24R-silicon carbide
functional: Tersoff (force field)
volume: 10.4 Å³ per atom
experiment: volume = 10.37 Å³/atom (24-layer polytype, diffraction)

tantalum niobium oxide TaNbO5 (Pmc2_1), (001) plane strained biaxially by -2.25%
functional: DFT (PBE)
electron effective mass: 0.74 electron masses

ScInN2 (C2/m)
functional: PET-MAD-S 1.6+D3(BJ) (machine-learned potential)
formation energy: -1.14 eV per atom

rubidium silver chromium fluoride Rb2AgCrF6 (Fm-3m)
functional: DFT (PBE)
volume: 16.8 Å³ per atom

B2 cobalt aluminide
functional: AM05
volume: 11.2 Å³ per atom

B4Ga2N3P3 (Cm)
functional: DFT (r2SCAN)
remark: doubtful: it includes the strain energy of another functional's geometry
formation energy: -0.32 eV per atom

InNaO (P4/mmm)
functional: PBE+D3
formation energy: -0.99 eV per atom

B1 lead telluride
functional: GW (G0W0 from LDA)
computed band gap: 0.91 eV
experiment: band gap = 0.31 eV (cubic, 298 K)

GeSe2 (germanium diselenide) (P4_2/nmc)
functional: hybrid DFT (HSE06)
computed band gap: 0.97 eV
experiment: GeSe2 (amorphous): optical gap = 2.2 eV (optical absorption)

lanthanum titanium nickel oxide La2TiNiO6 (P4/mmm)
functional: DFT (PBEsol)
density of states within about 0.2 eV of the Fermi level: 0.182 states/eV per atom
spin polarisation near the Fermi level: 5.61 %
largest spin moment on one atom: 0.482 μB
experiment: La2TiNiO6 (P21/c): ordered moment = 2.05 μB (for Ni, 1.5 K, neutron powder diffraction)

intermetallic Cu2Ni3Sn2 (Cm), (100) plane strained biaxially by +2.4%
functional: DFT (PBE)
lattice constant a: 10.50 Å
lattice constant b: 4.062 Å
lattice constant c: 5.403 Å
density: 8.293 g/cm³
mean distance to the nearest neighbour: 2.426 Å
shortest distance from Sn to its first shell of neighbours: 2.536 Å

AgCu5Sn2 (Pmm2), -0.8% biaxial strain in the (001) plane
functional: DFT (r2SCAN)
remark: doubtful: the k-mesh, or the interpolation on it, may be too coarse
lattice constant b: 5.744 Å
lattice constant c: 4.808 Å
shortest distance from Cu to its first shell of neighbours: 2.607 Å
longest distance from Cu to its first shell of neighbours: 3.136 Å

intermetallic FeCoPtNi (Pmmm)
functional: DFT (PBE)
longest distance from Pt to its first shell of neighbours: 2.615 Å

intermetallic FeCo6Pt7 (P4/mmm), at 2.5 gigapascals
functional: DFT (PBE)
change in volume: -1.111 %

magnesium zinc oxide MgZnO2 (R-3m)
functional: DFT (PBE)
shear modulus (Hill average): 76.50 GPa
Young's modulus (Hill average): 197.7 GPa
energy relative to the Cm structure: 43.05 meV/atom
transverse speed of sound in a polycrystal: 3.870 km/s
elastic Debye temperature: 599.0 K

rutile SnO2 (P42/mnm), -1.5% uniaxial strain along [001]
functional: DFT (PBEsol)
remark: doubtful
hole mass (harmonic mean over directions): 1.390 m_e

copper cadmium tin oxide Cu2CdSnO4 (C2/m), (001) plane strained biaxially by +1%
functional: PBEsol+U
volume: 13.9 Å³ per atom

Ga6NP5 (C222), -1.2% biaxial strain in the (001) plane
functional: GFN1-xTB (tight binding)
volume: 20.6 Å³ per atom

platinum nickel silicide PtNiSi (F-43m), at 10 gigapascals
functional: AM05
density of states within about 0.2 eV of the Fermi level: 0.564 states/eV per atom
mean Fermi velocity: 7.061 10⁵ m/s

Sr2TiRuO6 (P4/mmm), +2.4% biaxial strain in the (001) plane, other dimensions held
functional: DFT (PBEsol)
density of states within about 0.2 eV of the Fermi level: 0.384 states/eV per atom
energy relative to the unstrained cell: 17.71 meV/atom
mean in-plane stress, positive in tension: 9.778 GPa

barium platinum antimonide BaPtSb (P-6m2)
functional: DFT (PBEsol)
volume: 28.8 Å³ per atom

CSi3 (P-4m2)
functional: DFT (PBEsol)
density of states within about 0.2 eV of the Fermi level: 0.144 states/eV per atom

C3Nb2SiTa2 (R3m)
functional: DFT-LDA
lattice constant a: 3.105 Å
lattice constant c: 35.38 Å
density: 10.32 g/cm³
mean distance to the nearest neighbour: 2.244 Å
shortest distance from Si to its first shell of neighbours: 2.778 Å
longest distance from Si to its first shell of neighbours: 3.105 Å

cristobalite-type aluminum phosphate (I-4)
functional: DFT-LDA
volume: 13.6 Å³ per atom
experiment: AlPO4 (P3221): volume = 12.88 Å³/atom (298 K, diffraction)

C14 Fe2Ti
functional: DFT (PBEsol)
lattice constant a: 4.635 Å
lattice constant c: 7.628 Å
density: 7.469 g/cm³
mean distance to the nearest neighbour: 2.425 Å
shortest distance from Fe to its first shell of neighbours: 2.259 Å
longest distance from Fe to its first shell of neighbours: 2.375 Å
experiment: a = 4.793, c = 7.81 Å (powder, energy-dispersive XRD at zero pressure)

TiAlAs2 (P-4m2)
functional: DFT (PBE)
density of states within about 0.2 eV of the Fermi level: 0.787 states/eV per atom
mean Fermi velocity: 2.015 10⁵ m/s
spin polarisation near the Fermi level: 82.72 %
largest spin moment on one atom: 0.731 μB
Drude plasma energy (mean over directions): 2.165 eV
Drude plasma energy (in the basal plane): 2.299 eV

InTe (indium monotelluride) (P6_3/mmc), (0001) plane strained biaxially by -1.2%
functional: PET-MAD-S 1.6+D3(BJ) (machine-learned potential)
volume: 34.8 Å³ per atom
experiment: unstrained InTe (Fm-3m): volume = 29.22 Å³/atom (diffraction)

tungsten molybdenum silicide W2MoSi6 (Fmmm)
functional: PET-OMAD-S (machine-learned potential)
formation energy: -0.50 eV per atom

hafnium niobium titanium silicide HfNb2TiSi4 (Pmmm), at 10 gigapascals
functional: DFT (r2SCAN)
density of states within about 0.2 eV of the Fermi level: 0.448 states/eV per atom

Ga3InP6Sb2 (P-4m2)
functional: PET-OMAD-S (machine-learned potential)
lowest optical phonon at the zone centre (negative if imaginary): -25.32 cm⁻¹

β-AlGaO3
functional: DFT (PBEsol)
electron effective mass: 0.32 electron masses

SiO2 (silica) (P6_222)
functional: DFT (PBE)
computed band gap: 5.51 eV
experiment: SiO2 (amorphous, fused silica): band gap = 9.0 eV (298 K)